Computed values

Calculations on SbP3Se6 (P21/m) with N12-SX yield a calculated lowest direct bandgap of 0.810 eV. Calculations on ordered MgAs0.5P3.5 (#1) (uniaxial [001] strain of -3%) with vdW-DF3-opt1 yield a calculated lowest direct bandgap of 0.498 eV. With HSE06, we obtain for Cu2CeK2S4 (#12) a calculated lowest direct bandgap of 1.733 eV. Calculations on WSe2 (#187) (pressurized to 4 GPa) with HSE06+D3 yield a calculated lowest direct bandgap of 2.301 eV and a harmonic mean of the directional hole effective masses of 0.933 m0. Measurements on WSe2 (2H, P63/mmc) at ambient pressure find a smallest direct gap of 1.78 eV (single crystal, 117 K, A exciton series limit, n = 2 to 5, thickness above 200 nm, exciton absorption series). Measurements on WSe2 (single layer, P63/mmc) find a hole mass of 0.54 m_e (monolayer, film, ARPES). Calculations on C10H10O4S2 (#2) with r2SCAN+D3(BJ) yield a calculated lowest direct bandgap of 3.259 eV. With SCC-DFTB+LJ (tight binding), we obtain for C26H16O2 (#14) (pressurized to 0.5 GPa) a calculated lowest direct bandgap of 2.468 eV. With BLYP, we obtain for ZnGaInO4 (#160) (+1.5% biaxial strain parallel to (11-20)) a calculated lowest direct bandgap of 0.878 eV. In experiments on unstrained ZnGaInO4 (R-3m), the band gap is 3.27 eV (powder, optical gap). With HSE06, we obtain for Sn2SO5 (#114) a calculated lowest direct bandgap of 4.613 eV. With r2SCANh, we obtain for Ga2CaS4 (#87) a calculated lowest direct bandgap of 4.183 eV. In experiments on Ga2CaS4 (orthorhombic, Fddd), the band gap is 4.2 eV. With HSE06+D3, we obtain for TlLiBr2Cl2 (#8) a calculated lowest direct bandgap of 2.661 eV and a harmonic mean of the directional hole effective masses of 0.977 m0. Calculations on Bi4CaSrBa2Na4 (#12) with DD-RSH-CAM yield a calculated lowest direct bandgap of 0.459 eV. Calculations on Li2HfF6 (P-31m) with GW (G0W0@HSE06) yield a calculated lowest direct bandgap of 12.51 eV. Calculations on cinnabar CdTe ([11-20]–[0001] shear strain: +1.2%) with HSE12s yield a calculated lowest direct bandgap of 1.141 eV and an optical transition energy (median) of 4.324 eV. As measured, unstrained CdTe (F-43m) has a band gap of 1.5 eV (bulk). Calculations on PtPd2La3Li3Si3 (#44) with B3LYP yield a calculated lowest direct bandgap of 0.990 eV. With PBEsol, we obtain for Cd3Zn2Te4Se (Cm) (at 1.5 GPa) a calculated lowest direct bandgap of 0.709 eV. With PBEsol, we obtain for HgPb5SeTe5 (#156) a calculated lowest direct bandgap of 0.686 eV.